{"formula": "HfWMo2N4", "sg": "P3m1", "case": "at p = 2.5 GPa", "xc": "MACE-MPA-0 (machine-learned potential)", "cell volume per atom [Å3/atom]": 10.5}
{"formula": "PtPdNi2Ge4", "sg": "Pm", "case": "biaxially strained by -1% in the (001) plane", "xc": "GGA-PBE", "cell volume per atom [Å3/atom]": 15.3}
{"formula": "AlAs", "case": "biaxially strained by +1.6% in the (110) plane", "observed": "unstrained AlAs (F-43m): volume 22.67 Å³/atom (diffraction)", "xc": "CHGNet 0.3.0 (machine-learned potential)", "cell volume per atom [Å3/atom]": 23.7}
{"formula": "hcp Y", "sg": "P63/mmc", "observed": "volume 33.01 Å³/atom (diffraction)", "xc": "GGA-PBEsol", "cell volume per atom [Å3/atom]": 31.3}
{"formula": "Cu2Ag5In3", "sg": "Pm", "xc": "GGA-PBE", "cell volume per atom [Å3/atom]": 19.2}
{"formula": "cubic WO3", "case": "biaxially strained by +2% in the (110) plane", "observed": "unstrained WO3 (P21/c): volume 13.24 Å³/atom (diffraction)", "xc": "revTPSS", "cell volume per atom [Å3/atom]": 14.4}
{"formula": "B2 RhFe", "observed": "volume 13.41 Å³/atom (diffraction)", "xc": "SCAN", "cell volume per atom [Å3/atom]": 13.4}
{"formula": "Mg2GeSiO6", "sg": "R3", "case": "biaxially strained by -1.2% in the (0001) plane", "xc": "MACE-MPA-0+D3(BJ) (machine-learned potential)", "cell volume per atom [Å3/atom]": 9.2}
{"formula": "L12 NiAu3", "xc": "GGA-PBEsol", "cell volume per atom [Å3/atom]": 15.6}
{"formula": "ordered GaSe0.75S0.25", "sg": "P3m1", "xc": "PET-OMAD-S+D3(BJ) (machine-learned potential)", "cell volume per atom [Å3/atom]": 22.2}
{"formula": "CuZnO2", "sg": "P3m1", "xc": "SevenNet-l3i5 (machine-learned potential)", "cell volume per atom [Å3/atom]": 12.1}
{"formula": "Sc2InGaN4", "sg": "I4/mmm", "case": "biaxially strained by +1.5% in the (001) plane", "xc": "MACE-MPA-0 (machine-learned potential)", "cell volume per atom [Å3/atom]": 11.7}
{"formula": "Co4FePt3", "sg": "I4/mmm", "xc": "PET-OMat-S (machine-learned potential)", "cell volume per atom [Å3/atom]": 13.0}
{"formula": "TiW3", "sg": "R-3m", "xc": "MACE-MPA-0 (machine-learned potential)", "cell volume per atom [Å3/atom]": 16.0}
{"formula": "LaTaP2I2", "sg": "R-3m", "xc": "GGA-PBE", "cell volume per atom [Å3/atom]": 26.0}
{"formula": "YTaO4", "sg": "P-4m2", "case": "at p = 4.5 GPa", "observed": "YTaO4 (P2/c) at ambient pressure: volume 12.22 Å³/atom (diffraction)", "xc": "GGA-PBEsol", "cell volume per atom [Å3/atom]": 11.0}